Formula & Symmetry & System & Functional & Remark & Result & measured \\
\hline
ZrCo6Ge6 & P6/mmm & +1.6% biaxial strain in the (11-20) plane & LDA & - & strain perpendicular to the (11-20) plane -1.070 % & - \\
Ga$_4$Al$_2$P$_3$Sb$_3$ & P-4m2 & uniaxial strain ∥ [110]: +2.4%, transverse dimensions constant & PBE & - & calculated min. direct gap 0.146 eV & - \\
HfTa$_3$O$_8$ & Immm & - & r2SCAN & doubtful: it includes the strain energy of another functional's geometry & ΔH$_f$ -3.05 eV/atom & - \\
Fe$_2$CoNi & Cmcm & - & LDA & - & DOS near E$_F$ (about ±0.2 eV) 0.932 states/eV per atom; spin polarization near the Fermi level -63.07 %; largest local magnetic moment (spin contribution) 2.565 Bohr magnetons & - \\
Ti$_2$Nb$_3$N$_5$ & R-3m & (11-20) in-plane biaxial strain of +1% & PBE & - & DOS near E$_F$ (about ±0.2 eV) 0.470 states/eV per atom; total energy per atom referenced to zero strain 3.426 meV atom⁻¹; mean biaxial stress (tension positive) 5.126 GPa & - \\
Al$_6$P$_5$As & Pmm2 & constrained to the Ga$_6$P$_5$As lattice & HSE06@PBE & - & calculated bandgap 2.08 eV & - \\
MnFePt$_6$ & P4/mmm & - & BLYP & - & DOS near E$_F$ (about ±0.2 eV) 0.849 states/eV per atom; spin polarization near the Fermi level 0.95 %; largest local magnetic moment (spin contribution) 3.929 Bohr magnetons & - \\
ordered In$_{0.5}$Ga$_{0.5}$N & Cm & [100]–[010] shear strain: +1.8% & PBE0@PBE & - & calculated bandgap 2.10 eV & In0.5Ga0.5N (alloy, wurtzite, P63mc): band gap 1.75 eV (film, 295 K, optical absorption) \\
Sr2TiMnO6 & Fm-3m & +5.4% shear strain between [001] and [110] & LDA & doubtful: the result may have an error that comes from the set-up or the analysis & m$_e$* 0.48 m₀ & - \\
scheelite-type CaSeO$_4$ & - & constrained to the CaMoO$_4$ lattice & HSE06@PBE & - & calculated min. direct gap 5.539 eV & - \\
Ti$_2$Nb$_2$Co$_5$Ni & P4/mmm & uniaxial strain ∥ [110]: +1.5%, transverse dimensions constant & PBE & - & DOS near E$_F$ (about ±0.2 eV) 1.085 states/eV per atom; spin polarization near the Fermi level 14.97 %; largest local magnetic moment (spin contribution) 1.155 Bohr magnetons; total energy per atom referenced to zero strain 2.247 meV atom⁻¹; longitudinal stress in uniaxial tension (+) or compression (−) 4.105 GPa & - \\
monoclinic HfO$_2$ & - & - & GW (G0W0 from PBEsol) & - & calculated min. direct gap 5.832 eV & smallest direct gap 5.61 eV (monoclinic, powder, 300 K, diffuse reflectance) \\